Simulation summary

## tantalum oxide phosphate in Cc, No. 9
DFT-r2SCAN results
net moment: 0.00 μB per atom

## Sr3NiO4 (strontium nickel oxide) in Pnma, No. 62
DFT-HSE06 results
calculated band gap: 3.75 eV

## intermetallic TiW2Re in F-43m, No. 216
DFT-r2SCAN results
width of the hyperbolic range of photon energy: 0.00 eV
chroma C*: 2
lightness L*: 78
redness a*: 0.00
yellowness b*: 2
least plasma energy over polarisations: 6.26 eV

## intermetallic SrMg3Hg2 in P6/mmm, No. 191
DFT-r2SCAN results
bulk modulus: 41 GPa

## Y2BiO (yttrium bismuth oxide) in P4/nmm, No. 129, (1 1 1) slab
DFT-r2SCAN results
work function: 3.26 eV

## intermetallic BaPt2Ag in R-3m, No. 166
DFT-r2SCAN results
net moment: 0.00 μB per atom

## Rb4Re2O9 (rubidium rhenium oxide) in P2_1, No. 4
r2SCAN0 results
volume: 19.8 Å³ per atom

## BaZnCl2F2 in Cmc2_1, No. 36, (1 1 0) slab
DFT-r2SCAN results
remark: perhaps lowered by a distortion
surface energy: 0.27 J/m²

## Li3MgS8 in R-3, wavelength: 633, thickness: 10
DFT-r2SCAN results
contrast of the reflectance between polarisations at 633 nm: 0 points
mean absorption of a small sphere in water from 400 to 700 nm: 5.6 μm² per μm³
mean absorption of a small sphere in water from 700 to 1350 nm: 23.3 μm² per μm³
mean ε2 of the transitions between bands from 800 to 2500 nm: 5.9

## Sn2SeS in R3m, No. 160
DFT-HSE06 results
calculated least direct gap: 0.36 eV
density: 5.44 g/cm³
energy above competing phases: 69 meV/atom

## Nb2CoB2 (niobium cobalt boride) in Immm, No. 71
DFT-r2SCAN results
density: 7.99 g/cm³
cohesive energy: 6.63 eV/atom
states at Fermi level: 0.448 per eV per atom

## Rb8Ge4Sb4O3S13I4 in P1, No. 1
DFT-HSE06 results
calculated least direct gap: 1.06 eV

## intermetallic Fe2Ir3Sn in Cmmm, No. 65
DFT-r2SCAN results
energy of formation: -0.13 eV per atom

## wurtzite carborundum
DFT-r2SCAN results
electronic permittivity by r2SCAN: 6.58
experiment: electronic permittivity 6.84 (2H, along c)

## Cu5Te4 in P4mm
DFT-r2SCAN results
root-mean-square Fermi velocity: 5.45 10⁵ m/s
plasma frequency along a: 4.53 eV
plasma frequency along b: 4.53 eV
plasma frequency along c: 2.40 eV

## NiPtO3 (nickel platinum oxide) in Pna2_1, No. 33
r2SCAN+U results
free path beyond which half of the heat is carried at 300 K by the Boltzmann equation in r2SCAN+U: 116.5 nm
share of the heat-carrying phonons' scattering that is by four-phonon collisions at 300 K by the Boltzmann equation in r2SCAN+U: 2.3 %

## intermetallic NiCuBe2 in Fm-3m, No. 225, (1 1 0) slab, non-spin-polarized
DFT-r2SCAN results
work function: 5.11 eV

## AgScP2S6 in P-31c, No. 163
HSE06+D3 results
calculated least direct gap: 2.97 eV
density: 3.35 g/cm³
energy above competing phases: -38 meV/atom

## intermetallic Cs2BaIr in Cmcm, No. 63, (0 3 1) slab
r2SCAN+rVV10 results
surface energy: 0.19 J/m²

## bismuth triselenide in Fddd, No. 70
r2SCAN+rVV10 results
bulk modulus: 30 GPa
experiment: Bi2Se3 (R-3m): bulk modulus 32.9 GPa (powder, equation-of-state fit)

## KSbS2 in C2/c, No. 15, temperature: 600, bands: hse06, doping: 21
r2SCAN's bands fitted to HSE06's (with spin-orbit coupling) results
band gap of the bands used, in HSE06 with spin-orbit coupling, negative for an overlap: 2.13 eV

## Y3Se4 (yttrium selenide) in Cmmm, No. 65, spin-orbit: if heavy
phonons alone in r2SCAN, at 300 K results
phonon-limited resistivity at 300 K in r2SCAN, with any correction for spin-orbit coupling: 29.55 μΩ cm
mean free path of electrons at 300 K in r2SCAN, with any correction for spin-orbit coupling: 10.0 nm

## D03 TaW3, (1 1 1) slab
DFT-r2SCAN results
surface energy: 3.81 J/m²

## ThNiSi in P63/mmc
DFT-r2SCAN results
density: 9.07 g/cm³
cohesive energy: 5.91 eV/atom
states at Fermi level: 0.709 per eV per atom

## BaPtP2O7 in Pnna, No. 52
DFT-HSE06 results
calculated least direct gap: 4.29 eV
calculated band gap with spin-orbit coupling: 4.18 eV

## CaBeBCN in Fmmm, No. 69
TASK results
calculated band gap: 1.37 eV

## Nb3C2Se in P6_3/mmc, No. 194
DFT-PBEsol results
density: 8.16 g/cm³
energy above competing phases: 74 meV/atom
states at Fermi level: 0.36 per eV per atom

## Mg7Si2Bi2 in R-3m, No. 166
DFT-r2SCAN results
net moment: 0.00 μB per atom

## Pt4HgZn3 in P4/mmm
DFT-r2SCAN results
net moment: 0.00 μB per atom

## defect chalcopyrite cadmium gallium telluride, (1 0 1) slab
r2SCAN+rVV10 results
surface energy: 0.48 J/m²

## NaTaSi2N4 in P6_3/mmc, No. 194
DFT-r2SCAN results
shear modulus: 109 GPa
Young's modulus: 267 GPa

## ScNb2C2N in I4/mmm, spin-orbit: if heavy
isotropic Eliashberg theory in r2SCAN results
superconducting temperature by isotropic Eliashberg theory: 7.4 K